First-principles data

L12 PtFe3 was studied in DFT (PBE), where its net magnetic moment μ equals 2.1 Bohr magnetons per atom. In experiments on it, the saturation moment per atom is 2.15 μB.

A neutral vacancy on the N sublattice (VN) (next to 1 Al) in ordered YSc1.5Al0.5N3 [Cm] (supercell of 36 atoms) was studied in DFT (PBEsol), where its average nearest-neighbor outward relaxation at the defect site equals 0.077 angstrom and its maximum host-atom displacement equals 0.097 angstrom.

A neutral vacancy on the W sublattice (VW) in TaWS2Se2 [P3m1] (24-atom supercell, referenced to the pure elements) was studied in PET-MAD-S 1.6 (machine-learned potential) (remark: doubtful: it includes the strain energy of another functional's geometry), where its defect formation enthalpy ΔHf equals 4.5 eV.

InBP2 [R3m] (-1% biaxial strain in the (0001) plane, indexed on the ordered cell) was studied in PBE+D3, where its DOS near EF (about ±0.4 eV) equals 0.102 states/eV per atom.

In2Ga2PSb3 [R3m] was studied in PET-OMat-S (machine-learned potential), where its shear modulus (VRH average) equals 23.80 GPa, its E_Hill equals 60.43 GPa, its C11 equals 78.94 GPa, its C12 equals 27.01 GPa, its C13 equals 23.01 GPa and its C33 equals 89.50 GPa.

Within DFT (r2SCAN), InAlGa2O6 [R3] is found to have a cell volume per atom of 10 Å³ per atom.

The (010) facet of Sc2S3 (discandium trisulfide) [C2/m] (5.5 Å thick film) was studied in DFT (PBEsol), where its surface formation energy equals 0.7 J/m2.

Within DFT (LDA), the (010) facet of Ga3AsSb2 [Imm2] (12.9 Å thick film) is found to have an electron affinity of 4.4 eV.

C substituting for P (next to 3 Al and 1 Ga) in GaAlP2 [P3m1] (1 in 18) was studied in DFT (LDA) (remark: doubtful: it includes the strain energy of another functional's geometry), where its substitution energy equals 2.4 eV.

A neutral C interstitial in IrAl [P3m1] (under -3% of biaxial strain in the (0001) plane, 32-atom cell) was studied in DFT (PBE), where its DOS near EF (about ±0.4 eV) equals 0.464 states/eV per atom.

Within DFT (PBEsol), a neutral Al-on-In antisite defect (AlIn) in InBAlAs3 [Imm2] (30-atom supercell, referenced to the pure elements) is found to have a defect formation enthalpy ΔHf of -0.7 eV.

The (10-10) facet of CsZrBr3 [P63/mmc] (20.7 Å thick film) was studied in WC (remark: doubtful: it includes the strain energy of another functional's geometry), where its surface formation energy equals 0.1 J/m2.

The (11-20) facet of WC-type niobium(III) nitride [P-6m2] (8.8 Å thick film) was studied in DFT (LDA), where its average nearest-neighbor distance equals 2.130 angstrom, its extent of the slab's atomic coordinates along the surface normal equals 7.113 angstrom and its shortest interatomic distance d_min equals 2.032 angstrom.

Within DFT (PBE), the (110) facet of FeCoPt2 [Pmmm] (8.8 Å thick film) (remark: doubtful) is found to have a net magnetic moment μ of 1.4 Bohr magnetons per atom.

Within SevenNet-l3i5 (machine-learned potential), HfTiN2 [P4/mmm] is found to have a bulk modulus of 273 GPa.

Within DFT (PBE), a 2D sheet of ordered ZrSTe0.5Se0.5 is found to have an electron affinity of 5.0 eV.

Within PET-OMat-S (machine-learned potential), the (10-10) facet of Hf2S (dihafnium sulfide) [P63/mmc] (5.9 Å thick film) is found to have a surface formation energy of 1.9 J/m2.

Within PET-OMAD-S (machine-learned potential), K4Ag2AsP [Amm2] is found to have a shear modulus (VRH average) of 12.66 GPa, an E_Hill of 31.86 GPa, a highest Gamma-point phonon wavenumber of the calculated cell of 292.1 1/cm, a ν_VRH of 0.258, a longitudinal sound speed in the polycrystalline material of 3.316 km s⁻¹ and a shear sound speed (polycrystalline) of 1.893 km s⁻¹.

The (0001) surface of alpha-quartz SiO2 [P3221] (16.3 Å film) was studied in DFT (PBEsol), where its ionization potential (IP) equals 8.4 eV. When SiO2 (amorphous) is measured, the ionisation energy is 9.4 eV.

The (010) surface of Ba3Cd2Sb4 [C2/m] (4.9 Å film) was studied in DFT (PBE), where its average nearest-neighbor distance equals 3.040 angstrom, its extent of the slab's atomic coordinates along the surface normal equals 2.880 angstrom and its shortest interatomic distance d_min equals 2.831 angstrom.

A 2D sheet of BiSbTe3 [C2/m] (1-layer) was studied in hybrid DFT (HSE06), where its electron affinity equals 4.1 eV.

A neutral vacancy on the O sublattice (VO) (next to 1 Ge and 2 Si) in ordered Ge0.5Si0.5O2 [Pmmm] (supercell of 36 atoms) was studied in DFT (PBEsol), where its average nearest-neighbor outward relaxation at the defect site equals -0.181 angstrom and its maximum host-atom displacement equals 0.721 angstrom.

Within GLLB-SC, ordered Cd0.4Hg0.2Zn0.4Se0.6S0.4 [Cm] is found to have a theoretical Eg of 1.2 eV.

Within DFT (PBEsol), Sc5InN6 [C2/m] is found to have a cell volume per atom of 11 Å³ per atom.